| compound | space group | case | measured | theory | volume per atom [Å³ per atom] |
|---|---|---|---|---|---|
| antifluorite Mg2Pb | - | at 2 gigapascals | Mg2Pb (Fm-3m) at ambient pressure: volume = 26.62 Å³/atom (diffraction) | MS2 | 25 |
| CuPt-ordered In2PAs | R3m | +0.5% uniaxial strain along [0001] | - | PBE+D3(BJ) | 27 |
| AlB2-type B2Zr | - | - | volume = 10.18 Å³/atom (diffraction) | PET-OMat-S (machine-learned potential) | 10 |
| orthorhombic BaO6PbZr2 | Pmm2 | +2% (001) biaxial strain | - | r2SCAN meta-GGA | 15 |
| tetragonal BInSb2 | P-4m2 | uniaxial strain ε = +1.5% along [001] | - | PET-OMat-S (machine-learned potential) | 27 |
| rhombohedral O8SiSn3 | R-3 | - | - | MACE-MPA-0 (machine-learned potential) | 10 |
| trigonal AlGaInP3 | P3m1 | P3m1 configuration 1 prior to optimization | - | DFT (PBE) | 23 |
| GaAl3S4 | I-42m | at 7.5 GPa | - | r2SCAN meta-GGA | 18 |
| monoclinic Bi2MnO6Sn | Cm | - | - | DFT (PBE) | 15 |
| rhombohedral KS2Y | R-3m | - | volume = 25.54 Å³/atom (293 K, diffraction) | DFT-LDA | 24 |
| tetragonal BaMnNbP2 | I-4m2 | - | - | DFT (PBEsol) | 20 |
| rhombohedral Cd3SSe2 | R3 | +1% (0001) biaxial strain | - | PET-OMAD-S (machine-learned potential) | 27 |
| W3MoS8 | P-6m2 | at 3 GPa | - | PBE+D3(BJ) | 17 |
| rhombohedral Al4CuInS8 | R3m | -1% (11-20) biaxial strain | - | SevenNet-0 (machine-learned potential) | 19 |
| rhombohedral Hg5S4Se | R3m | - | - | Stillinger-Weber (force field) | 26 |
| MgO | Fm-3m | - | volume = 9.34 Å³/atom (296 K, diffraction) | rev-vdW-DF2 | 9 |
| rhombohedral Al5AsSb4 | R3m | +1% (0001) biaxial strain | - | DFT (PBEsol) | 28 |
| tetragonal Mg5O7Zn2 | I4/mmm | uniaxial strain ε = +2.4% along [001] | - | DFT (PBE) | 10 |
| chalcopyrite InLiSe2 | - | - | - | MACE-MPA-0 (machine-learned potential) | 27 |
| trigonal CdCu3S4 | P3m1 | - | - | PET-MAD-S 1.6 (machine-learned potential) | 19 |
| PbTi2HfO6 | R32 | - | - | SevenNet-l3i5 (machine-learned potential) | 12 |
| GaAl2N3 | P3m1 | +1% uniaxial strain along [0001] | - | SevenNet-0 (machine-learned potential) | 11 |
| trigonal CuS2Sb | P3m1 | - | CuS2Sb (Pnma): volume = 20.69 Å³/atom (diffraction) | DFT-LDA | 21 |
| tetragonal CaGe2Ru2 | I4/mmm | - | - | DFT-LDA | 17 |
| cubic Fe3NPd | Pm-3m | +1.5% (001) biaxial strain | - | MACE-MPA-0 (machine-learned potential) | 11 |
| cubic Ta | Im-3m | - | volume = 18.06 Å³/atom (diffraction) | r2SCAN meta-GGA | 18 |
| CuAl2-type NiTa2 | I4/mcm | - | volume = 15.55 Å³/atom (diffraction) | EAM (force field) | 15 |
| Al4HfZrC5 | R3m | +2.4% biaxial strain in the (0001) plane | - | PET-OMat-S (machine-learned potential) | 12 |
| L21 Co2FeIn | - | at 9 gigapascals | Co2FeIn (Fm-3m) at ambient pressure: volume = 11.67 Å³/atom (diffraction) | DFT (PBE) | 13 |
| cubic Cu2O | Pn-3m | - | volume = 12.96 Å³/atom (diffraction) | DFT (PBE) | 13 |
| trigonal GaInSSe | P3m1 | +3.6% (0001) biaxial strain | - | MACE-MPA-0+D3(BJ) (machine-learned potential) | 27 |
| tetragonal AsIn2Sb | P-4m2 | P-4m2 chemical order, 67% hetero-pairs | - | PET-OMAD-S+D3(BJ) (machine-learned potential) | 30 |